DFT results

## CdZn3S2Te2 in Cmm2, -1% biaxial strain in the (010) plane
DFT (r2SCAN) results
lattice constant a: 8.197 Å
lattice constant b: 8.439 Å
lattice constant c: 5.774 Å
density: 5.221 g/cm³
mean distance to the nearest neighbour: 2.462 Å
shortest distance from Cd to its first shell of neighbours: 2.564 Å

## NbS2, sheet, +6% biaxial strain in its plane
DFT (r2SCAN) results
density of states within about 0.2 eV of the Fermi level: 1.086 states/eV per atom
energy relative to the unstrained cell: 99.31 meV/atom
mean in-plane stress, positive in tension: 7.276 N/m

## arsenopyrite-type CoSb₂, +3% (001) biaxial strain
DFT (PBEsol) results
density of states within about 0.4 eV of the Fermi level: 0.327 states/eV per atom
energy relative to the unstrained cell: 25.62 meV/atom
mean in-plane stress, positive in tension: 6.748 GPa

## L12 LaSn₃ in Pm-3m
RPBE results
remark: doubtful
density of states within about 0.2 eV of the Fermi level: 0.630 states/eV per atom
mean Fermi velocity: 5.839 10⁵ m/s

## tantalum tin sulfide TaSnS₂ in P6₃/mmc
DFT (PBEsol) results
remark: doubtful: it includes the strain energy of another functional's geometry
formation energy: -0.9 eV per atom

## ordered Ga₀.₅Al₀.₅N in P3m1
DFT (LDA) results
hole mass (harmonic mean over directions): 0.667 m_e

## Sc2Ge2O5 in P-3m1
rev-vdW-DF2 results
mean electron effective mass: 0.63 electron masses

## PrFe2GaP in I4mm
SevenNet-l3i5 (machine-learned potential) results
formation energy: -0.6 eV per atom

## Ti2RuIrO8 in Cmm2, -3% uniaxial strain along [010]
SevenNet-0 (machine-learned potential) results
volume: 11 Å³ per atom

## VCrCl6, sheet, +1% uniaxial strain in its plane, at right angles to a shortest lattice vector, other dimensions held
hybrid DFT (HSE06) results
largest spin moment on one atom: 2.953 μB

## Ruddlesden–Popper Li₂SrTa₂O₇ in I4/mmm, uniaxially strained by +3% along [001]
DFT (PBE) results
lattice constant a: 3.961 Å
lattice constant c: 19.04 Å
density: 6.395 g/cm³
mean distance to the nearest neighbour: 2.060 Å
shortest distance from O to its first shell of neighbours: 1.906 Å
longest distance from O to its first shell of neighbours: 2.144 Å
lab value: unstrained Li2SrTa2O7 (I4/mmm): a = 3.95, c = 18.2 Å (diffraction)

## zinc-blende SnTe
DFT (r2SCAN) results
energy relative to the rocksalt structure: 309.1 meV/atom